Simulation summary

At the HSE06 hybrid DFT level, B substituting for Al in Sc3InAl2N6 in Pmmm (1 in 8) shows a calculated largest E$_g$ near the Fermi energy of 1.960 eV and a calculated E$_{gap}$ (HOMO-LUMO) of 1.960 eV.
At the M05-2X level, selenium replacing chlorine (2-fold site) in CsSrCl$_3$ in P4/mbm (1 in 18) (remark: doubtful) shows a calculated largest E$_g$ near the Fermi energy of 4.468 eV.
According to DFT (PBEsol), a neutral Cu vacancy (site 2 of 2) in ScCu4In3O8 in P2/m (32-atom cell) has a calculated largest E$_g$ near the Fermi energy of 0.902 eV and a calculated E$_{gap}$ (HOMO-LUMO) of 0.000 eV.
According to DFT (PBEsol), pyrite-type GeN$_2$ has a calculated largest E$_g$ near the Fermi energy of 2.391 eV and a calculated E$_{gap}$ (HOMO-LUMO) of 2.391 eV.
At the DFT-LDA level, tin replacing silicon in Zn$_2$GeSiP$_4$ in I$\bar{4}$ (1 in 4) shows a calculated largest E$_g$ near the Fermi energy of 1.129 eV and a calculated E$_{gap}$ (HOMO-LUMO) of 1.129 eV.
According to HSE06 hybrid DFT, a neutral lutetium vacancy in LiLuNiGe in F$\bar{4}$3m (32-atom cell) has a calculated largest E$_g$ near the Fermi energy of 0.230 eV and a calculated E$_{gap}$ (HOMO-LUMO) of 0.000 eV.
At the HSEsol level, arsenic replacing tellurium (next to 2 Ba and 2 La) in BaLa$_2$Te$_4$ in Cmcm (1 in 16) shows a calculated largest E$_g$ near the Fermi energy of 0.720 eV, a calculated E$_{gap}$ (HOMO-LUMO) of 0.720 eV, a net spin magnetisation per cell of 1 μB and a largest atomic spin magnetic moment of 0.560 μB.
According to r2SCAN50, Ca$_5$As$_4$P$_4$ in C2/m has a calculated largest E$_g$ near the Fermi energy of 3.943 eV and a calculated E$_{gap}$ (HOMO-LUMO) of 3.943 eV.
According to HSE06 hybrid DFT, tin replacing germanium in ZnGePAs in I2$_1$2$_1$2$_1$ (1 in 8) has a calculated largest E$_g$ near the Fermi energy of 1.587 eV and a calculated E$_{gap}$ (HOMO-LUMO) of 1.587 eV.
According to HISS, a neutral lanthanum interstitial in LaHCl$_2$ in R3m (28-atom cell) has a calculated largest E$_g$ near the Fermi energy of 4.612 eV, a calculated E$_{gap}$ (HOMO-LUMO) of 0.881 eV, a net spin magnetisation per cell of 3 μB and a largest atomic spin magnetic moment of 0.468 μB.
At the r2SCANh level, a neutral nitrogen interstitial in ScInAlN$_3$ in P3m1 (48-atom cell) shows a calculated largest E$_g$ near the Fermi energy of 1.597 eV, a calculated E$_{gap}$ (HOMO-LUMO) of 1.597 eV, a net spin magnetisation per cell of 1 μB and a largest atomic spin magnetic moment of 0.410 μB.
At the WC level, Ca$_3$Mg$_2$Cu$_2$P$_4$ in P$\bar{3}$m1 shows a calculated largest E$_g$ near the Fermi energy of 0.342 eV and a calculated E$_{gap}$ (HOMO-LUMO) of 0.342 eV.
According to DFT (PBEsol), ZrP$_2$S$_6$ in P4$_2$/m has a calculated largest E$_g$ near the Fermi energy of 1.551 eV and a calculated E$_{gap}$ (HOMO-LUMO) of 1.551 eV.
According to HISS, a nanosheet of RhTeBr has a calculated largest E$_g$ near the Fermi energy of 1.774 eV and a calculated E$_{gap}$ (HOMO-LUMO) of 1.774 eV.
According to DFT-LDA, a neutral arsenic vacancy (site 2 of 2) in GaAl$_4$P$_2$As$_3$ in I$\bar{4}$m2 (50-atom cell) (remark: doubtful: the moment doesn't fit the electron count, so bands are partly filled on this k-mesh) has a calculated largest E$_g$ near the Fermi energy of 0.632 eV and a calculated E$_{gap}$ (HOMO-LUMO) of 0.000 eV.
At the r2SCAN+rVV10 level, Ag substituting for Ge in GeBi2Te4 in R-3m (1 in 4) shows a calculated largest E$_g$ near the Fermi energy of 0.873 eV and a calculated E$_{gap}$ (HOMO-LUMO) of 0.000 eV. In the lab, undoped GeBi2Te4 (R-3m) shows a band gap of 0.18 eV.
According to WC, InPS$_3$Se in P1 has a calculated largest E$_g$ near the Fermi energy of 2.072 eV and a calculated E$_{gap}$ (HOMO-LUMO) of 2.072 eV.
At the DFT (PBEsol) level, In substituting for Cd in CdCr2SnO6 in R3 (1 in 4) (remark: doubtful: the moment doesn't fit the electron count, so bands are partly filled on this k-mesh) shows a calculated largest E$_g$ near the Fermi energy of 0.412 eV and a calculated E$_{gap}$ (HOMO-LUMO) of 0.000 eV.
At the r2SCAN meta-GGA level, layered antiperovskite Li$_7$O$_2$Br$_3$ shows a calculated largest E$_g$ near the Fermi energy of 5.280 eV and a calculated E$_{gap}$ (HOMO-LUMO) of 5.280 eV.
According to HSE06 hybrid DFT, a neutral oxygen vacancy (site 3 of 5) in Bi$_3$NbO$_7$ in C222$_1$ (44-atom cell) (remark: doubtful) has a calculated largest E$_g$ near the Fermi energy of 1.343 eV.
At the HSE06 hybrid DFT level, ScAg$_2$CoF$_7$ in Imma (remark: not the ground state; doubtful: the result may owe much to the strain of another method's geometry) shows a calculated largest E$_g$ near the Fermi energy of 2.794 eV and a calculated E$_{gap}$ (HOMO-LUMO) of 2.794 eV.
At the GW (G0W0@r2SCAN) level, S substituting for I (next to 4 K and 2 Na) in K3Na2I5 in Immm (1 in 15) (remark: doubtful) shows a calculated largest E$_g$ near the Fermi energy of 3.088 eV.
According to HSE06 hybrid DFT, SnSi$_2$Ge$_3$ in Pm has a calculated largest E$_g$ near the Fermi energy of 0.726 eV and a calculated E$_{gap}$ (HOMO-LUMO) of 0.726 eV.
According to HSE06 hybrid DFT, Ga substituting for Ge (site 2 of 2) in Ge2ZrTiO6 in R3m (1 in 6) (remark: doubtful: two programs disagree under PBEsol) has a calculated largest E$_g$ near the Fermi energy of 1.543 eV, a calculated E$_{gap}$ (HOMO-LUMO) of 1.543 eV, a net spin magnetisation per cell of 1 μB and a largest atomic spin magnetic moment of 0.439 μB.
According to HSE06+D3(BJ), cadmium replacing antimony (3-fold site) in stibnite Sb$_2$S$_3$ in Pnma (1 in 16) has a calculated largest E$_g$ near the Fermi energy of 1.630 eV and a calculated E$_{gap}$ (HOMO-LUMO) of 0.000 eV. Measurements on undoped Sb2S3 (orthorhombic stibnite, Pnma) find a band gap of 1.7 eV (single crystal, optical absorption).
According to mBEEF, Al substituting for Si (site 5 of 5) in Ti3Si5C8 in Cm (1 in 10) has a calculated largest E$_g$ near the Fermi energy of 1.572 eV and a calculated E$_{gap}$ (HOMO-LUMO) of 0.000 eV.
At the HSE06 hybrid DFT level, a neutral thallium vacancy (12-fold site) in Tl$_5$Te$_2$Br in I4/mcm (32-atom cell) shows a calculated largest E$_g$ near the Fermi energy of 0.763 eV and a calculated E$_{gap}$ (HOMO-LUMO) of 0.000 eV.
At the DFT (PBEsol) level, selenium replacing sulfur (site 2 of 3) in MgS in P6$_3$mc (1 in 24) shows a calculated largest E$_g$ near the Fermi energy of 3.179 eV and a calculated E$_{gap}$ (HOMO-LUMO) of 3.179 eV.
At the HSE06 hybrid DFT level, fluorine replacing oxygen (next to 2 Y) in BaY$_2$O$_4$ in Cmcm (1 in 16) shows a calculated largest E$_g$ near the Fermi energy of 4.159 eV and a calculated E$_{gap}$ (HOMO-LUMO) of 0.000 eV.
According to DD-RSH-CAM, P substituting for O (site 7 of 8) in LaCuW2O8 in P-1 (1 in 16) has a calculated largest E$_g$ near the Fermi energy of 3.126 eV, a calculated E$_{gap}$ (HOMO-LUMO) of 3.126 eV, a net spin magnetisation per cell of 1 μB and a largest atomic spin magnetic moment of 0.783 μB.
At the HSE06 hybrid DFT level, selenium replacing phosphorus (site 1 of 5) in In$_5$AlP$_5$As in Cm (1 in 15) shows a calculated largest E$_g$ near the Fermi energy of 1.290 eV and a calculated E$_{gap}$ (HOMO-LUMO) of 0.000 eV.
According to HSE06 hybrid DFT, hafnium replacing lanthanum (site 1 of 3) in La$_3$BiO$_3$ in C2/m (1 in 18) has a calculated largest E$_g$ near the Fermi energy of 0.764 eV, a calculated E$_{gap}$ (HOMO-LUMO) of 0.764 eV, a net spin magnetisation per cell of 1 μB and a largest atomic spin magnetic moment of 0.064 μB.